Q: What does PET-MAD-S 1.6 (machine-learned potential) give for B4MoW(11-20) surface in No. 160 (film 7.5 angstroms in thickness)?
A: The E_surf is 3.00 J/m^2.

Q: What does LDA give for layered LiO2Ti(11-20) surface (film 4.3 angstroms in thickness)?
A: The work function Φ is 3.06 eV.

Q: What does TASK give for Nb substituting for Zr in ZrO2 in P42/nmc (under -0.5% of biaxial strain in the (001) plane, 25% Nb)?
A: The total spin magnetic moment of the cell is 1 Bohr magnetons and the maximum local spin moment is 0.800 Bohr magnetons.

Task: estimate the GGA-PBEsol result for H4Li4Rh in No. 87 (remark: doubtful).
Answer: c lattice constant 4.034 Å
Experiment gives it c = 4.09 Å (single crystal, single-crystal X-ray precession photographs).

Task: estimate the GGA-PBE result for a Ga_Sn center in GeN4SiSn in No. 9 (site fraction 1/4).
Answer: total spin magnetic moment of the cell 0.986 Bohr magnetons and maximum local spin moment 0.062 Bohr magnetons

Task: estimate the r²SCAN+D3(BJ) result for a v_S (q = 0) center (next to 3 Mo) in MoS4Zr in No. 187 (cell size N_atoms = 54).
Answer: average displacement of first-nearest-neighbor atoms away from the defect site 0.025 Å and maximum atomic displacement in the host lattice 0.229 Å

Q: What does r²SCAN give for a v_Mo (q = 0) center (site 2 of 3) in CMo3N3Ti in No. 156 (32-atom supercell, referenced to the pure elements)?
A: The defect formation energy is 4.24 eV.

Task: estimate the r²SCAN result for Ge3Sn in No. 31.
Answer: ΔHf 0.05 eV atom⁻¹

Q: What does HSE06+D3(BJ) give for a Sc_Al (q = 0) center in AlN4Sc3 in No. 12 (cell size N_atoms = 32)?
A: The calculated widest band gap in the vicinity of the Fermi level is 1.197 eV and the calculated ε(lowest unoccupied) − ε(highest occupied) is 1.197 eV.

Q: What does r²SCAN give for a Cd_Al center in Al2AsSb in No. 115 (site fraction 1/16)?
A: The unit-cell parameter a is 4.198 Å, the c lattice constant is 5.976 Å, the average distance from the impurity site to the 4 nearest atoms is 2.701 Å and the atomic volume change ΔΩ/Ω0 is 0.954 %.

Q: What does GGA-PBEsol give for CGe2Si8Sn in No. 1?
A: The average distance between C and its 4 nearest neighbours is 2.009 Å.

Task: estimate the r²SCAN+rVV10 result for AsGa2N(11-20) surface in No. 156 (film 3.6 angstroms in thickness).
Answer: VBM depth below vacuum 5.54 eV

Task: estimate the r²SCAN result for AlGa3O6 in No. 146.
Answer: calculated band gap Eg 4.13 eV
Experiment gives Al0.5Ga1.5O3 (alloy, monoclinic beta, C2/m) a band gap of 5.15 eV (film, XPS energy loss onset).

Task: estimate the LDA (VWN) result for a Sn_In center in damiaoite (In2Pt) (site fraction 1/16).
Answer: density of states within about 0.4 eV of the Fermi energy 0.429 states/eV per atom

Task: estimate the GGA-PBE result for Ge7Si4Sn3 in No. 119.
Answer: unit-cell parameter a 4.136 Å and c lattice constant 41.07 Å

Q: What does AM05 give for Ag2O6SbTa in No. 148?
A: The transverse elastic wave velocity in the polycrystal is 2.885 km s⁻¹ and the Debye temperature ΘD from the average sound velocity is 419.4 K.

Q: What does GGA-PBEsol give for Li4NaO4Rb3 in No. 6?
A: The average distance between Rb and its 18 nearest neighbours is 3.257 Å and the average distance between Na and its 18 nearest neighbours is 3.204 Å.

Task: estimate the optB88-vdW result for a v_Pt (q = 0) center in MgCu2-type Pt2Sr (supercell of 24 atoms, under platinum-rich conditions) (remark: doubtful: it includes the strain energy of another functional's geometry).
Answer: defect formation energy 2.32 eV

Q: What does GGA-PBE give for HfN3Zr2(0 0 1) surface in No. 71 (film 19.3 angstroms in thickness)?
A: The density of states within about 0.2 eV of the Fermi energy is 0.377 states/eV per atom.

Task: estimate the GGA-PBEsol result for MoN2W(1 0 0) surface in No. 25 (film 12.8 angstroms in thickness).
Answer: density of states within about 0.2 eV of the Fermi energy 0.553 states/eV per atom

Task: estimate the GGA-PBE result for a v_Sc (q = 0) center in AlN2Sc in No. 156 (cell size N_atoms = 36).
Answer: calculated widest band gap in the vicinity of the Fermi level 2.309 eV and calculated ε(lowest unoccupied) − ε(highest occupied) 0.205 eV

Task: estimate the GGA-PBEsol result for Bi4P4S5Te in No. 10.
Answer: ΔHf 0.09 eV atom⁻¹

Q: What does RPBE+D3 give for the (11-20) surface of wurtzite GaP in P63mc (5.7 Å film) (remark: doubtful: it includes the strain energy of another functional's geometry)?
A: The E_surf is 0.91 J/m^2.
When GaP (F-43m) is measured, the surface energy is 2 J/m² (single crystal, (111) face, indentation bend fracture).

Q: What does GGA-PBEsol give for the (11-20) surface of HoScSb2 in R-3m (4.2 Å film)?
A: The density of states within about 0.2 eV of the Fermi energy is 1.214 states/eV per atom, the spin polarization ratio near the Fermi energy is -54.84 % and the maximum local spin moment is 3.527 Bohr magnetons.